DFT results

When W2MoN3 (#187) is calculated with LDA, the average DOS within approximately ±0.2 eV of the Fermi level is 0.527 states/eV per atom.

We ran GGA-PBE on Ni3Si (#221) (at p = 6 GPa) (remark: doubtful) and found that its average DOS within approximately ±0.2 eV of the Fermi level is 0.449 states/eV per atom.

We ran GGA-PBEsol on Hf2CB (#166) (at the lattice parameters of Hf2CN) and found that its average DOS within approximately ±0.2 eV of the Fermi level is 0.376 states/eV per atom, its average vF is 6.308 10⁵ m/s, its polarization-averaged intraband plasma energy is 6.271 eV, its Drude plasma frequency for light polarized in the basal plane is 6.589 eV, its free-carrier plasma energy in the c direction is 5.582 eV and its bulk resistivity × MFP, directional mean is 8.780 10⁻¹⁶ Ω m².

We ran GGA-PBEsol on Nb (#229) ((001) plane strained biaxially by +1.5%) and found that its average DOS within approximately ±0.2 eV of the Fermi level is 1.514 states/eV per atom, its average vF is 5.533 10⁵ m/s, its polarization-averaged intraband plasma energy is 9.244 eV, its Drude plasma frequency for light polarized in the basal plane is 9.140 eV, its free-carrier plasma energy in the c direction is 9.448 eV and its bulk resistivity × MFP, directional mean is 3.883 10⁻¹⁶ Ω m². As measured, unstrained Nb (Im-3m) has a plasma energy of 7.91 eV (from infrared Drude fit, optical), a plasma energy of 7.21 eV (from infrared Drude fit, optical) and a product of resistivity and mean free path of 3.7 10⁻¹⁶ Ω m² (the empirical constant of Goodman and Kuhn).